DFT results

Experimentally, unstrained Cu3SbS4 (I-42m) has a volume of 19.55 Å³/atom (diffraction). famatinite (Cu3SbS4) (-1.5% isotropic strain within the (100) plane) was studied in LDA, where its mean atomic volume equals 18.4 Å3/atom. Within r2SCAN+rVV10, RuIrGeSi [Pmn21] is found to have a mean density of states in a window of roughly ±0.2 eV centred on EF of 0.260 states/eV per atom.